Calculated properties

| crystal | space group | system | method | remark | formation energy [eV atom⁻¹] | experimental value |
|---|---|---|---|---|---|---|
| PbCd4S5 | I4/mmm | - | SCAN | doubtful: it includes the strain energy of another functional's geometry | -0.63 | - |
| InAgTi2O6 | I-42m | - | MACE-MPA-0 (machine-learned potential) | - | -2.21 | - |
| YSc2GaN4 | P1 | - | PBEsol | - | -1.47 | - |
| Be3MgS2Te2 | R3m | - | r2SCAN | - | -0.87 | - |
| HfTiO4 | C2/m | C2/m order with 75% unlike pairs | MACE-MPA-0 (machine-learned potential) | - | -3.46 | HfTiO4 (orthorhombic alpha-PbO2 type, disordered, Pbcn): formation enthalpy = -2034 kJ/mol (powder, 298 K, oxide-melt solution calorimetry with tabulated oxide enthalpies) |
| WAs | I41md | - | r2SCAN | - | 0.15 | - |
| rubidium cadmium bromide (RbCdBr3) | P63/mmc | - | SevenNet-0 (machine-learned potential) | - | -1.35 | RbCdBr3 (Pnma): formation enthalpy = -727 kJ/mol (by solution calorimetry) |
| TaW2MoN4 | P-3m1 | - | PBEsol | - | -0.65 | - |
| ordered Hf0.5Ti0.5VSe4 | Cmm2 | - | AM05 | - | -0.82 | - |
| IrInBi | F-43m | - | PET-MAD-S 1.6 (machine-learned potential) | - | -0.12 | - |
| In6GaAs7 | R3m | - | PBEsol+D3 | - | -0.22 | - |
| ordered Cd0.5Zn0.5Ga2O4 | F-43m | - | MACE-MPA-0+D3(BJ) (machine-learned potential) | - | -1.92 | - |
| ordered Al0.25In0.75P0.5As0.5 | Pm | - | PBEsol | - | -0.27 | - |
| ordered Ga0.8Al0.2N | R3m | - | optB88-vdW | - | -0.83 | - |
| Ta3WC2 | P-3m1 | 12% unlike-species pairs, P-3m1 ordering | PBEsol | - | -0.51 | - |
| LaLuTa2S8 | Cm | - | revPBE | doubtful: it includes the strain energy of another functional's geometry | -1.20 | - |
| GeHfO4 | P-6m2 | - | MACE-MPA-0 (machine-learned potential) | - | -2.60 | - |
| Y3Si2Cl | P-3m1 | - | PBEsol | - | -1.03 | - |
| InAg7O4 | C2/m | - | RPBE+D3 | doubtful: it includes the strain energy of another functional's geometry | -0.11 | - |
| Hf2TiS6 | P-3m1 | - | PBE+D3(BJ) | - | -1.58 | - |
| SrAl2HfO6 | P4/mmm | - | LDA | - | -3.48 | - |
| NbPtS4 | P2/m | - | rev-vdW-DF2 | doubtful: it includes the strain energy of another functional's geometry | -0.71 | - |
| Li2ClI | P4mm | - | rev-vdW-DF2 | - | -1.70 | - |
| Cd3SSeTe | P3m1 | - | PBE+D3(BJ) | doubtful: it includes the strain energy of another functional's geometry | -0.48 | - |
| NaScPBr | R3m | - | PBE | - | -1.28 | - |
| Mg3Zn4O7 | R3m | 43% unlike-species pairs, R3m ordering | MACE-MPA-0 (machine-learned potential) | - | -2.08 | - |
| Ni2HgSn | P-6m2 | - | SCAN | doubtful: it includes the strain energy of another functional's geometry | -0.08 | - |
| AlC | P63/mmc | - | r2SCAN | - | 0.33 | - |
| PbSi5C4Ge2 | R3 | - | LDA | - | 0.37 | - |
| CoPt3Si8 | Pmmm | - | MACE-MPA-0 (machine-learned potential) | - | -0.42 | - |
| ordered Sn0.375Si0.625 | Amm2 | - | PBEsol | - | 0.15 | - |
| YTaO4 | P-4m2 | - | r2SCAN | - | -3.33 | YTaO4 (M' monoclinic, P2/c): formation enthalpy = -2067 kJ/mol, or -3.571 eV/atom (powder, 298 K, oxide melt solution calorimetry with literature oxide enthalpies) |